Task: estimate the PBEsol result for indium phosphide ((111) plane strained biaxially by +0.75%).
Answer: polycrystalline longitudinal sound velocity 4.754 km s⁻¹, isotropic aggregate V_S 2.612 km s⁻¹ and θ_D from the mean sound velocity 294.1 K
When unstrained InP (F-43m) is measured, the transverse speed of sound is 3.1 km/s. When unstrained InP (cubic, F-43m) is measured, the Debye temperature is 420 K (300 K). When unstrained InP (zincblende, F-43m) is measured, the longitudinal speed of sound is 5.13 km/s (300 K).

Q: What does PBEsol give for KI (space group Fm-3m)?
A: The polycrystalline longitudinal sound velocity is 2.552 km s⁻¹, the isotropic aggregate V_S is 1.391 km s⁻¹ and the θ_D from the mean sound velocity is 132.3 K.
When it is measured, the longitudinal speed of sound is 2.496 km/s (NaCl structure, polycrystal, derived from elastic constants and density, VRH average), the transverse speed of sound is 1.387 km/s (rock salt, single crystal, 298 K, Hill average of single-crystal constants, ultrasonic pulse) and the Debye temperature is 125.4 K (NaCl structure, from elastic constants).

Task: estimate the PET-OMAD-S (machine-learned potential) result for aurostibite (gold diantimonide) (under an applied pressure of 2 GPa).
Answer: polycrystalline longitudinal sound velocity 3.540 km s⁻¹, isotropic aggregate V_S 1.583 km s⁻¹ and θ_D from the mean sound velocity 183.9 K
Experiment gives AuSb2 (Pa-3) at ambient pressure a Debye temperature of 152 K (from 197Au recoil-free fraction, Mössbauer recoil-free fraction).

Q: What does PET-OMAD-S (machine-learned potential) give for CsCl-type YCu?
A: The polycrystalline longitudinal sound velocity is 4.312 km s⁻¹, the isotropic aggregate V_S is 2.311 km s⁻¹ and the θ_D from the mean sound velocity is 282.7 K.
Experimentally, YCu (Pnma) has a Debye temperature of 260 K (calorimetric, calorimetry 2-80 K).

Q: What does PBEsol give for ordered Sc₀.₅In₀.₅N (space group R3̄m) (applied [0001]–[11̄00] shear of +3.6%)?
A: The polycrystalline longitudinal sound velocity is 7.200 km s⁻¹, the isotropic aggregate V_S is 4.084 km s⁻¹ and the θ_D from the mean sound velocity is 593.6 K.

Q: What does PET-OMAD-S (machine-learned potential) give for CuS2 (space group Pa-3)?
A: The polycrystalline longitudinal sound velocity is 5.376 km s⁻¹, the isotropic aggregate V_S is 2.558 km s⁻¹ and the θ_D from the mean sound velocity is 343.8 K.
Measurements on it find a Debye temperature of 388 K (calorimetric, low-temperature specific heat).

Task: estimate the PET-OMAD-S (machine-learned potential) result for B2 ScAu.
Answer: polycrystalline longitudinal sound velocity 3.883 km s⁻¹, isotropic aggregate V_S 1.919 km s⁻¹ and θ_D from the mean sound velocity 240.9 K

Task: estimate the PBEsol result for Y₃CuAu₂ (space group P3̄m1).
Answer: polycrystalline longitudinal sound velocity 3.852 km s⁻¹, isotropic aggregate V_S 1.951 km s⁻¹ and θ_D from the mean sound velocity 233.4 K

Q: What does PBEsol give for Ir₃Pt (space group Pm3̄m)?
A: The polycrystalline longitudinal sound velocity is 5.242 km s⁻¹, the isotropic aggregate V_S is 2.917 km s⁻¹ and the θ_D from the mean sound velocity is 398.8 K.

Task: estimate the PET-OMAD-S (machine-learned potential) result for B2 ruthenium aluminide (space group Pm3̄m) (under an applied pressure of 3 GPa).
Answer: polycrystalline longitudinal sound velocity 6.587 km s⁻¹, isotropic aggregate V_S 3.553 km s⁻¹ and θ_D from the mean sound velocity 502.6 K

Task: estimate the r2SCAN result for W₂PdB₂ (space group Immm).
Answer: polycrystalline longitudinal sound velocity 5.797 km s⁻¹, isotropic aggregate V_S 3.029 km s⁻¹ and θ_D from the mean sound velocity 449.4 K

Q: What does PBEsol give for TiSi₃C₄ (space group P4̄m2) ((001) plane strained biaxially by -1%)?
A: The polycrystalline longitudinal sound velocity is 9.815 km s⁻¹, the isotropic aggregate V_S is 5.055 km s⁻¹ and the θ_D from the mean sound velocity is 761.7 K.

Task: estimate the PBEsol result for AlB3N4 (space group P-4m2) (-1.5% biaxial strain in the (100) plane).
Answer: polycrystalline longitudinal sound velocity 13.96 km s⁻¹, isotropic aggregate V_S 8.475 km s⁻¹ and θ_D from the mean sound velocity 1477 K

Q: What does PET-OMat-S (machine-learned potential) give for Ca₃GeAs (space group Pm3̄m)?
A: The polycrystalline longitudinal sound velocity is 4.722 km s⁻¹, the isotropic aggregate V_S is 2.741 km s⁻¹ and the θ_D from the mean sound velocity is 281.2 K.

Task: estimate the PBEsol result for rock-salt calcium selenide (space group Fm3̄m).
Answer: polycrystalline longitudinal sound velocity 5.024 km s⁻¹, isotropic aggregate V_S 2.984 km s⁻¹ and θ_D from the mean sound velocity 334.8 K

Q: What does PBEsol give for γ-copper(I) bromide?
A: The polycrystalline longitudinal sound velocity is 3.598 km s⁻¹, the isotropic aggregate V_S is 1.501 km s⁻¹ and the θ_D from the mean sound velocity is 180.9 K.
In the lab, CuBr (F-43m) shows a longitudinal speed of sound of 3.33 km/s (single crystal, low temperature, resonant Brillouin scattering) and a Debye temperature of 207 K (300 K).

Task: estimate the PET-OMAD-S (machine-learned potential) result for carbon (space group Fd3̄m) (under an applied pressure of 9 GPa).
Answer: polycrystalline longitudinal sound velocity 17.49 km s⁻¹, isotropic aggregate V_S 11.58 km s⁻¹ and θ_D from the mean sound velocity 2138 K
In experiments on C (diamond, Fd-3m) at ambient pressure, the longitudinal speed of sound is 18000 m/s (average value), the transverse speed of sound is 12.8 km/s and the Debye temperature is 1840 K (calorimetric, specific heat).

Task: estimate the MACE-MPA-0 (machine-learned potential) result for CsCl-type SrCd.
Answer: polycrystalline longitudinal sound velocity 3.037 km s⁻¹, isotropic aggregate V_S 1.812 km s⁻¹ and θ_D from the mean sound velocity 184.4 K

Task: estimate the PBEsol result for MoW3 (space group Fm-3m).
Answer: polycrystalline longitudinal sound velocity 5.468 km s⁻¹, isotropic aggregate V_S 2.948 km s⁻¹ and θ_D from the mean sound velocity 391.8 K

Task: estimate the PET-OMAD-S (machine-learned potential) result for LiPdIn₂ (space group Fm3̄m).
Answer: polycrystalline longitudinal sound velocity 3.694 km s⁻¹, isotropic aggregate V_S 1.769 km s⁻¹ and θ_D from the mean sound velocity 229.1 K

Q: What does PBEsol give for zinc-blende cadmium sulfide (space group F4̄3m)?
A: The polycrystalline longitudinal sound velocity is 4.193 km s⁻¹, the isotropic aggregate V_S is 1.893 km s⁻¹ and the θ_D from the mean sound velocity is 217.9 K.
When CdS (wurtzite, P63mc) is measured, the longitudinal speed of sound is 4.24 km/s, the transverse speed of sound is 1.84 km/s and the Debye temperature is 219.32 K (from elastic constants).

Task: estimate the PET-OMAD-S (machine-learned potential) result for B2 ScAg (space group Pm-3m).
Answer: polycrystalline longitudinal sound velocity 4.420 km s⁻¹, isotropic aggregate V_S 2.213 km s⁻¹ and θ_D from the mean sound velocity 275.4 K

Task: estimate the PBEsol result for Li₂InGaTe₄ (space group I4̄).
Answer: polycrystalline longitudinal sound velocity 2.996 km s⁻¹, isotropic aggregate V_S 1.539 km s⁻¹ and θ_D from the mean sound velocity 163.5 K

Task: estimate the PET-OMAD-S (machine-learned potential) result for AuCu3-type ScGa₃.
Answer: polycrystalline longitudinal sound velocity 4.512 km s⁻¹, isotropic aggregate V_S 2.473 km s⁻¹ and θ_D from the mean sound velocity 322.1 K